Simulation summary

formula  symmetry  case  method  remark  highest phonon wavenumber at q = 0 (without LO–TO splitting) [1/cm]  observed
LuZrTi2P2  I4mm  +1.5% biaxial strain in the (001) plane  r²SCAN  without LO-TO splitting  339  -
CaPdCu₄  F4̄3m  cell parameters taken from CaPdAg₄  PET-OMAD-S (machine-learned potential)  without LO-TO splitting  148  -
Sc₅Al₃N₈  P4mm  -  GGA-PBEsol  without LO-TO splitting  769  -
Hf2CB  I41/amd  -  SevenNet-l3i5 (machine-learned potential)  without LO-TO splitting  541  -
ZrHfZn4  F-43m  -  r²SCAN  without LO-TO splitting  275  -
MgNiAgIn  F-43m  -  MACE-MPA-0 (machine-learned potential)  without LO-TO splitting  219  -
Cd₃ZnSe₂Te₂  P3m1  -  r²SCAN  without LO-TO splitting  192  -
Zn3Ga2O6  R3m  -  PET-OMat-S (machine-learned potential)  without LO-TO splitting  621  -
tantalum(V) oxide  Cmmm  +2.4% shear deformation between [100] and [010]  GGA-PBEsol  without LO-TO splitting  855  -
RaAuSF  P4/nmm  -  PET-MAD-S 1.6 (machine-learned potential)  without LO-TO splitting  257  -
CdHe2SnF6  Fm-3m  -  LDA  without LO-TO splitting  650  -
InGa₂Al₂As₅  I4̄m2  -1.5% [110] uniaxial strain  SevenNet-0 (machine-learned potential)  without LO-TO splitting  328  -
Au2SiTe3  Cmc21  -  MACE-MPA-0+D3(BJ) (machine-learned potential)  without LO-TO splitting  333  -
CuPS  Pnma  -  r²SCAN  without LO-TO splitting  477  -
ZrSnS₂Se₂  Imm2  -  PET-OMAD-S (machine-learned potential)  without LO-TO splitting  317  -
Ag₂Al₂STe₃  C2  1.5 GPa  LDA  without LO-TO splitting  413  -
zinc-blende beryllium selenide  F4̄3m  biaxial ε_∥ = +1.2%, (111) plane  CAM-B3LYP  without LO-TO splitting  505  BeSe (F-43m): highest zone-centre phonon = 501 cm⁻¹ (film, Raman scattering)
KAuBr₂  P6₃/mmc  -  HSE06  without LO-TO splitting  251  -
Sr₂CaAl  P4mm  -  GGA-PBEsol  without LO-TO splitting  200  -
Na2LiTlI4  Cmmm  +1% biaxial strain in the (010) plane  GGA-PBEsol  without LO-TO splitting  195  -
BaSiTeO6  P-6c2  -  GGA-PBEsol  without LO-TO splitting  789  -
Ga₂Al₂N₃As  Cmm2  -  GGA-PBEsol  without LO-TO splitting  571  -
Zr₃In  Pm3̄n  -  GGA-PBEsol  without LO-TO splitting  237  -
Mg₂HfZr₇Zn₂  I4mm  +2% [001] uniaxial strain  r²SCAN  without LO-TO splitting  228  -
NaLa₂CsTe₄  P2/m  -  HSE06  without LO-TO splitting  149  -
Ba₂ScAgO₄  P4/mmm  -  LDA  without LO-TO splitting  649  -
Heusler ScPd2In  Fm-3m  -  r²SCAN  without LO-TO splitting  211  -
In2Ga3NAs4  R3m  +2% biaxial strain in the (0001) plane  r²SCAN  without LO-TO splitting  581  -
K2LiSb  F-43m  -  optB88-vdW  without LO-TO splitting  202  -
LuScTi₄Co₆  I4/mmm  -  MACE-MPA-0 (machine-learned potential)  without LO-TO splitting  279  -
V2PtSi2  Immm  on the lattice of V2NiSi2  r²SCAN  without LO-TO splitting  690  -
NaGeSb  P6₃mc  -  GGA-PBEsol  without LO-TO splitting  221  -